Simulation summary

Q: What does PET-OMAD-S+D3(BJ) (machine-learned potential) give for BaSrTi2O6 in Fm-3m?
A: The volume per atom is 12 Å³ per atom.

Q: What does revPBE give for TaNb5N6 in P-62m?
A: The volume per atom is 11 Å³ per atom.

Task: estimate the AM05 result for Hg3ZnTe4 in P-4m2 ((001) plane strained biaxially by +2.4%).
Answer: volume per atom 35 Å³ per atom

Q: What does DFT (r2SCAN) give for hexagonal WO3 in P6/mmm?
A: The volume per atom is 15 Å³ per atom.
As measured, WO3 (P6/mmm) has a volume of 14.99 Å³/atom (diffraction).